DFT results

Zr-Ir-Co compound ZrIrCo₄ (#216), +0.5% uniaxial strain along [001] by HISS -> calculated band gap 0.00 eV
indium manganese gallium chloride InMnGaCl₆ (#149), spins ferromagnetic by HSE06 -> calculated band gap 2.78 eV
epsilon-Ti2N (P42/mnm), -2.4% biaxial strain in the (100) plane by rVV10 -> E_strained − E_unstrained 12.70 meV per atom, average in-plane normal stress (+ tensile, − compressive) -6.862 GPa
Co2CuSn (Fm-3m) by PBEsol -> DOS within ~0.2 eV of E_F 0.850 states/eV per atom, mean carrier speed at the Fermi energy 2.504 10⁵ m/s
gold iodide AuI (#63) by PET-OMAD-S+D3(BJ) (machine-learned potential) -> atomic volume 28.9 Å³/atom; vs expt.: AuI (P42/ncm): volume = 32.48 Å³/atom (diffraction)
Au-Ag-Cu-Zn compound Au₂AgCu₂Zn₂ (#12) by PET-OMat-S (machine-learned potential) -> G_VRH 25.94 GPa, isotropic Young's modulus in the Voigt–Reuss–Hill (VRH) scheme 72.28 GPa, Poisson's ratio (Hill) 0.393, aggregate compressional wave velocity V_P 3.517 km/s, speed of sound (shear waves, polycrystal) 1.474 km/s, Debye temperature Θ_D from the average sound velocity 200.8 K
Mn₃O₈Se (#3) by r2SCAN-L (remark: not the ground state) -> magnetic moment 0.75 μB/atom
VNiSi (P-62m) by rSCAN (remark: not the ground state) -> magnetic moment 0.51 μB/atom